Benchmark for CsBi4Te6 (C2/m)

Volume: calculated: r²SCAN+D3 37.14 Å³/atom; PBEsol 36.09 Å³/atom; PBE 38.71 Å³/atom; MS2 36.57 Å³/atom; AM05 36.89 Å³/atom; LDA 34.94 Å³/atom; r²SCAN0 37.82 Å³/atom; PBE0 38 Å³/atom; HSEsol 36.15 Å³/atom; r²SCANh 38.1 Å³/atom; HSE06 37.8 Å³/atom; vdW-DF3-opt2 36.97 Å³/atom; r²SCAN+D4 37.5 Å³/atom; r2SCAN 38.24 Å³/atom | experiment: 36.49 Å³/atom (293 K, diffraction)
Density: calculated: HSE06 6.926 g/cm³; r²SCAN+rVV10 7.07 g/cm³ | experiment: 7.088 g/cm³ (single crystal, 293 K, X-ray density, single-crystal X-ray diffraction)
Band gap: calculated: PBE0 1.38 eV; HSE06, on the r²SCAN+rVV10 structure 0.71 eV; LAK, on the r²SCAN+rVV10 structure 0.61 eV; vdW-DF-cx 0.32 eV; LDA 0.26 eV; PBEsol-1/2, on the r²SCAN+rVV10 structure 0.80 eV; r²SCANh 0.96 eV; PBEsol 0.32 eV; HSE06 0.81 eV; SCAN 0.33 eV; r²SCAN0 1.48 eV; r2SCAN 0.61 eV; mTASK, on the r²SCAN+rVV10 structure 0.89 eV; PBE 0.41 eV | experiment: 0.1 eV (powder, 295 K, infrared diffuse reflectance)